compound & space group & case & expt. & functional & remark & calculated minimum direct band gap [eV] \\
\hline
SnSb2Te4 & - & 2D slab, biaxial in-plane strain ε = +0.75% & - & LDA & - & 0.735 \\
ordered AlIn0.5Ga0.5O3 & #146 & external pressure of 4 GPa & - & HSE06@PBE & - & 5.259 \\
Cd3Hg2Zn2Te7 & #160 & under biaxial strain of +2.25% in the (0001) plane & - & PW91 & - & 0.276 \\
cesium bismuthide & #225 & lattice fixed to that of Cs3Sb & - & LDA & - & 0.958 \\
high quartz (silica) & - & under biaxial strain of +1.6% in the (10-10) plane & unstrained SiO2 (P42/mnm): optical gap = 8.75 eV (single crystal, 290 K, optical absorption threshold) & PBEsol & - & 5.527 \\
scandium aluminate & #140 & external pressure of 16 GPa & - & PBE & - & 2.724 \\
SnS2 & - & sheet & - & PBE+SOC & - & 1.933 \\
YbGeAsCl & #160 & - & - & rev-vdW-DF2 & 4f levels left out & 1.113 \\
ordered Cd0.25Mg0.75S & #156 & - & - & WC & - & 2.184 \\
Ca3NF3 & #221 & - & - & HSE06@PBE & - & 3.441 \\
antimony trisulfide & - & 2D slab & - & HSE06@PBE & - & 2.051 \\
CdAl2HfO6 & #164 & under biaxial strain of +3% in the (0001) plane & - & HSE06@PBE & - & 3.399 \\
ordered Ga0.5Al0.5N & #8 & - & - & rev-vdW-DF2 & - & 2.958 \\
silver sulfide iodide & #146 & - & Ag3SI (α, Im-3m): optical gap = 1.47 eV (298 K, quenched, photoacoustic spectroscopy) & HSE06@PBE & - & 1.713 \\
4H-SiC & P63mc & +1% biaxial strain in the (0001) plane & unstrained SiC (3C, F-43m): smallest direct gap = 6.0 eV (298 K) & HSE06@PBE & - & 4.441 \\
K5LiS6 & #38 & - & - & PBEsol & - & 1.657 \\